First-principles data

r2SCAN meta-GGA run on monoclinic gallium ruthenium oxide (GaRuO4) (P2_1/c, no. 14) finished: calculated band gap = 0.47 eV
r2SCAN meta-GGA run on SrGa2O4 (P21/c) (remark: with most of the surface rearranged) finished: elongation of the Wulff polyhedron = 1.06, flatness of the equilibrium crystal habit = 1.15, percentage area of the main crystallographic form in the equilibrium habit = 20 %, Wulff-shape surface energy Σγ_hkl A_hkl/ΣA_hkl = 1.228 J/m^2, energy of formation for a particle 5 nanometres in size = -2.321 eV atom⁻¹, Wulff shape sphericity Ψ = 0.95
DD-RSH-CAM with spin-orbit coupling run on LiSrAl3N4 (P-1) finished: calculated band gap = 4.91 eV [experiment: optical gap 4.7 eV]
r2SCAN meta-GGA run on hexagonal intermetallic Er2MnIr3 (P6_3/mmc, no. 194) finished: G-modulus = 64 GPa, Young's modulus = 170 GPa
r2SCAN meta-GGA run on monoclinic silver zinc indium selenide (AgZnInSe3) (Cm, no. 8) finished: compression modulus = 55 GPa
r2SCAN meta-GGA run on triclinic titanium tin oxide (TiSn4O10) (P-1, no. 2), neutral oxygen vacancy, O-rich finished: ΔEf = 4.37 eV
r2SCAN meta-GGA run on hexagonal titanium phosphide (Ti2P) (P-62m, no. 189), (11-21) surface plane finished: specific surface energy = 1.87 J/m^2
r2SCAN meta-GGA run on trigonal Zr9O2N4 (P-3c1, no. 165) finished: volume = 14.4 Å3/atom
r2SCAN meta-GGA run on BaMgTe2 (Pnma) finished: heat of formation = -1.54 eV atom⁻¹
r2SCAN meta-GGA run on rhombohedral intermetallic Fe4CoGa2 (R-3m, no. 166), (10-17) surface plane finished: electron work function = 4.66 eV
r2SCAN meta-GGA run on orthorhombic hafnium zirconium arsenide (Hf2ZrAs) (Cmcm, no. 63), (112) surface plane finished: electron work function = 3.86 eV
r2SCAN meta-GGA run on Ca5V3O12 (Pnma) (remark: the magnetic order is undecided) finished: total magnetic moment per atom = 0.05 μB per atom
r2SCAN+rVV10 run on orthorhombic sodium zinc selenide (Na2ZnSe2) (Ibam, no. 72) finished: volume = 23.0 Å3/atom
r2SCAN+rVV10 run on tetragonal Ba3Te2Cl (I4/mmm, no. 139) finished: G-modulus = 17 GPa, Young's modulus = 43 GPa
r2SCAN meta-GGA run on tetragonal lanthanum copper oxytelluride (P4/nmm, no. 129) finished: calculated smallest direct gap = 1.47 eV [experiment: band gap 2.4 eV (powder, optical measurement)]
BEEF-vdW, on RPBE's structures run on tetragonal intermetallic Hf5Pt (P4/mmm, no. 123), (001) surface plane finished: E_ads(O) from BEEF-vdW = -3.26 eV
r2SCAN meta-GGA run on orthorhombic intermetallic TiRh5 (Cmmm, no. 65) finished: total magnetic moment per atom = 0.00 μB per atom
r2SCAN meta-GGA run on orthorhombic intermetallic Rh3Cd2Sn (Cmmm, no. 65), (010) surface plane finished: electron work function = 4.45 eV
r2SCAN meta-GGA run on tetragonal iron rhodium boride (Fe2RhB2) (P4/mbm, no. 127), (100) surface plane finished: electron work function = 4.71 eV
HSE06 hybrid DFT run on cubic double perovskite Ba2CaMoO6 finished: calculated band gap = 3.54 eV
r2SCAN meta-GGA run on rhombohedral Hf8C4N (R-3m, no. 166), Ca at infinite dilution finished: E_sol(Ca) = 1.82 eV, solution energy of Ca at the solubility limit = 1.82 eV, change in supercell volume due to one Ca atom = 6.7 Å³
r2SCAN meta-GGA run on orthorhombic barium scandium oxide (Ba5Sc6O14) (Cmc2_1, no. 36) finished: compression modulus = 63 GPa
HSE06 hybrid DFT run on trigonal Ge2As2Se5 (P-3m1, no. 164) finished: calculated smallest direct gap = 0.60 eV, calculated SOC-corrected band gap = 0.53 eV
RPBE run on tetragonal intermetallic MnCuAl2 (P4/mmm, no. 123), (102) surface plane finished: Ead of N using RPBE = -0.29 eV
r2SCAN meta-GGA run on geikielite (magnesium titanate), (10-17) surface plane finished: specific surface energy = 1.19 J/m^2
RPBE run on MAX-phase Zr2InN, (0001) surface plane, slab: large finished: ΔE_ads(OH) at the RPBE level = -2.343 eV
r2SCAN meta-GGA run on tetragonal barium magnesium germanide (BaMg4Ge3) (P4/mmm, no. 123) finished: crystal density = 4.02 g cm⁻³, formation energy ΔEcp relative to the most competing phases = -6 meV per atom, energy of cohesion = 3.05 eV atom⁻¹, density of states at the Fermi level = 0.07 per eV per atom
r2SCAN meta-GGA run on monoclinic intermetallic La5Ir2 (C2/c, no. 15) (remark: the magnetic order is undecided) finished: total magnetic moment per atom = 0.05 μB per atom
r2SCAN meta-GGA run on monoclinic yttrium iridium silicide (Y2Ir2Si) (C2/c, no. 15) finished: total magnetic moment per atom = 0.00 μB per atom
r2SCAN meta-GGA run on trigonal barium strontium ruthenium oxide (Ba7SrRu16O48) (P-31m, no. 162) finished: compression modulus = 100 GPa
r2SCAN meta-GGA run on orthorhombic intermetallic MgPd5Hg2 (Cmmm, no. 65) finished: compression modulus = 138 GPa
HSE06 with spin-orbit coupling run on trigonal gold aluminum sulfide (AuAlS2) (P3m1, no. 156) finished: calculated band gap = 2.08 eV